Calculated properties

| crystal | space group | case | theory | remark | result | lab value |
|---|---|---|---|---|---|---|
| BP | P-6m2 | - | GLLB-SC | - | calculated band gap 1.15 eV | BP (adamantine, F-43m): band gap 2.0 eV (300 K) |
| Zr2Ti2NbN5 | C2/m | - | r2SCAN | - | density of states within about 0.2 eV of the Fermi level 0.380 states/eV per atom | - |
| Sc2MnBiO6 | R3 | - | PBE | - | formation energy -2.38 eV/atom | - |
| CdMn5Se6 | C2/m | - | MACE-MPA-0 (machine-learned potential) | not the ground state | shear modulus (Hill average) 20.74 GPa; Young's modulus (Hill average) 55.67 GPa | - |
| V2O5 | C2/m | on the lattice of Ta2O5 | PBE | - | calculated smallest direct gap 0.771 eV | unstrained V2O5 (Pmmn): smallest direct gap 2.3 eV (powder, diffuse reflectance) |
| LaYGa2O6 | P4/mmm | - | PBE | - | density 6.602 g/cm³; mean distance to the nearest neighbour 2.089 Å; lattice constant a 3.877 Å; lattice constant c 7.750 Å; mean distance from the Ga site to its 6 nearest neighbours 1.938 Å | - |
| Au2BiScO4 | P-3m1 | - | LAK | - | calculated band gap 1.69 eV | - |
| ZrTiSi4 | Amm2 | +1.2% biaxial strain in the (001) plane | PBEsol | - | density of states within about 0.2 eV of the Fermi level 0.247 states/eV per atom; energy relative to the unstrained cell 4.317 meV/atom; mean in-plane stress, positive in tension 3.738 GPa | - |
| Ti3SSe5 | P3m1 | - | PBE+D3(BJ) | - | density 5.243 g/cm³; mean distance to the nearest neighbour 2.511 Å; lattice constant a 3.458 Å; lattice constant c 17.44 Å; mean distance from the Ti site to its 6 nearest neighbours 2.519 Å | - |
| BaSrO2 | R-3m | R-3m order | LDA | - | volume 18.4 Å³/atom | - |
| CaAuAs | P63/mmc | +2% biaxial strain in the (10-10) plane | vdW-DF-cx | - | volume 22.8 Å³/atom | - |
| Sr2TiRuO6 | I4/m | +2.4% biaxial strain in the (001) plane | PBEsol | - | density of states within about 0.2 eV of the Fermi level 0.329 states/eV per atom; spin polarisation near the Fermi level -44.25 %; largest spin moment on one atom 1.202 μB | - |
| LiTlF4 | R-3m | - | PBE | - | mean electron effective mass 0.64 m_e | - |
| ZrWSSe3 | P3m1 | - | LDA | doubtful | density of states within about 0.2 eV of the Fermi level 0.214 states/eV per atom | - |
| GeSiO4 | P21 | - | PBE | - | lattice constant a 5.045 Å; lattice constant b 8.525 Å; lattice constant c 5.157 Å; density 2.828 g/cm³; mean distance to the nearest neighbour 1.646 Å; β of the conventional cell 119.3 ° | - |
| Ga2S3 | Imm2 | at 4 GPa | LDA | - | lattice constant a 3.545 Å; lattice constant b 10.61 Å; lattice constant c 5.017 Å; density 4.147 g/cm³; mean distance to the nearest neighbour 2.213 Å; shortest distance from S to its first shell of neighbours 2.178 Å | Ga2S3 (Cc) at ambient pressure: density 3.65 g/cm³ (298 K) |